First-principles data

Formula	Space group	Theory	Mean atomic volume [A^3/atom]	measured
SrAl2HfO6	R3	DFT-r2SCAN	10.5	-
NbPtGe	#186	DFT-HSE06	16.0	-
GeBi2Te4	R-3m	optPBE-vdW	34.1	volume 29.61 Å³/atom (diffraction)
MgAl₂Se₄	#166	rev-vdW-DF2	24.3	-
NbIrCuAl	F-43m	TPSS	14.6	-
CdTlAs₃O₆	#146	DFT (LDA)	18.4	-
TiW₃	#71	r²SCAN+rVV10	15.7	-
TaNi2	Fd-3m	OFR2	12.5	TaNi2 (I4/mmm): volume 13.23 Å³/atom (diffraction)
MgPb2SnSe2S2	P2/m	DFT-HSE06	25.4	-
Y₂SiBr₂	#166	HSE06+D3(BJ)	27.3	-
ZrZnSi	#187	DFT-PBEsol	16.2	-
TaNbAsP	Imm2	r²SCAN-L	16.8	-